{"formula": "α-germanium monoselenide", "xc": "rev-vdW-DF2", "atomic volume [Å3/atom]": 23.4, "experimental value": "volume = 22.57 Å³/atom (diffraction)"}
{"formula": "CaPd₂As₂", "sg": "I4/mmm", "xc": "DFT-PBEsol", "atomic volume [Å3/atom]": 18.6}
{"formula": "Ge₂Se₃S", "sg": "C2", "xc": "DFT-PBEsol", "atomic volume [Å3/atom]": 26.0}
{"formula": "Na₄Ag₄SeSTe₂", "sg": "I4mm", "xc": "DFT-PBEsol", "atomic volume [Å3/atom]": 22.5}
{"formula": "InAlCO", "sg": "P3m1", "xc": "MACE-MPA-0 (machine-learned potential)", "atomic volume [Å3/atom]": 14.2}
{"formula": "Al₄PAs₂Sb", "sg": "Cmmm", "xc": "GFN1-xTB (tight binding)", "atomic volume [Å3/atom]": 17.0}
{"formula": "ThRu3B2", "sg": "P6/mmm", "xc": "PET-MAD-S 1.6 (machine-learned potential)", "atomic volume [Å3/atom]": 13.5, "experimental value": "volume = 13.54 Å³/atom (diffraction)"}
{"formula": "Ag₂BiNbO₆", "sg": "R3", "xc": "DFT-PBEsol", "atomic volume [Å3/atom]": 13.6}
{"formula": "B1 hafnium mononitride", "xc": "revTPSS", "atomic volume [Å3/atom]": 11.5, "experimental value": "volume = 11.53 Å³/atom (diffraction)"}
{"formula": "wurtzite AlP", "sg": "P63mc", "xc": "DFT-PBEsol", "atomic volume [Å3/atom]": 20.5}
{"formula": "B₂PSb", "sg": "P3m1", "xc": "rSCAN", "atomic volume [Å3/atom]": 14.8}
{"formula": "PbTa₃C₂Ge₂", "sg": "Cmm2", "xc": "DFT-PBE", "atomic volume [Å3/atom]": 20.3}
{"formula": "CeHfN₂", "sg": "P4/mmm", "xc": "MACE-MPA-0 (machine-learned potential)", "atomic volume [Å3/atom]": 13.9}
{"formula": "Pt₃PdSb₈", "sg": "R3̄", "xc": "MACE-MPA-0 (machine-learned potential)", "atomic volume [Å3/atom]": 23.5}
{"formula": "NaCl-type zinc telluride", "xc": "PET-MAD-S 1.6 (machine-learned potential)", "atomic volume [Å3/atom]": 23.5, "experimental value": "ZnTe (F-43m): volume = 28.08 Å³/atom (diffraction)"}
{"formula": "Pb₂TeSe", "sg": "P4/mmm", "xc": "GFN1-xTB (tight binding)", "atomic volume [Å3/atom]": 28.2}
{"formula": "Hf₄PtS₈Se₂", "sg": "Cm", "xc": "PBE+D3(BJ)", "atomic volume [Å3/atom]": 21.6}
{"formula": "HfMoCo₂Si₂", "sg": "Pmn2₁", "xc": "DFT-PBE", "atomic volume [Å3/atom]": 13.5}
{"formula": "Sn (elemental tin)", "sg": "P6₃/mmc", "xc": "DFT-PBE", "atomic volume [Å3/atom]": 36.7, "experimental value": "Sn (I41/amd): volume = 27.06 Å³/atom (298 K, diffraction)"}
{"formula": "Na₂S (disodium sulfide)", "sg": "Pnma", "xc": "PET-OMAD-S (machine-learned potential)", "atomic volume [Å3/atom]": 21.1, "experimental value": "Na2S (Fm-3m): volume = 23.39 Å³/atom (diffraction)"}
{"formula": "Zn₃HgS₄", "sg": "P4̄3m", "xc": "Stillinger-Weber (force field)", "atomic volume [Å3/atom]": 21.2}
{"formula": "anatase hafnium dioxide", "sg": "I4₁/amd", "xc": "DFT-PBEsol", "atomic volume [Å3/atom]": 13.8, "experimental value": "HfO2 (P21/c): volume = 11.53 Å³/atom (diffraction)"}
{"formula": "HgZnS₂", "sg": "P6₃mc", "xc": "Stillinger-Weber (force field)", "atomic volume [Å3/atom]": 22.3}
{"formula": "SiC (carborundum)", "sg": "R3m", "xc": "SevenNet-0+D3(BJ) (machine-learned potential)", "atomic volume [Å3/atom]": 10.4, "experimental value": "SiC (P3m1): volume = 10.34 Å³/atom (diffraction)"}